Task: estimate the WC result for LaCO₃F [P6̄2m] (shear strain of +2.4% between the [0001] and [112̄0] directions).
Answer: calculated minimum direct band gap 4.164 eV

Task: estimate the PBE0-1/3+SOC result for the indium gallium aluminum antimonide In₂Ga₂Al₃Sb₇ [R3m].
Answer: calculated minimum direct band gap 1.451 eV

Task: estimate the HSE06 hybrid DFT result for post-perovskite magnesium metagermanate (-0.5% equibiaxial strain in (100)).
Answer: calculated minimum direct band gap 4.824 eV
As measured, unstrained MgGeO3 (Pbca) has an optical gap of 5.68 eV (polycrystal, 295 K, diffuse reflectance).

Q: What does HSE06+D3(BJ) give for Cu2Bi2O2SSe [P4mm] (+2.4% uniaxial strain along [001])?
A: The calculated minimum direct band gap is 1.727 eV, the energy relative to the unstrained structure is 2.304 meV/atom and the uniaxial stress (+ tensile, − compressive) is 1.989 GPa.
Measurements on unstrained BiCuOS0.5Se0.5 (alloy, P4/nmm) find a band gap of 0.89 eV (infrared diffuse reflectance).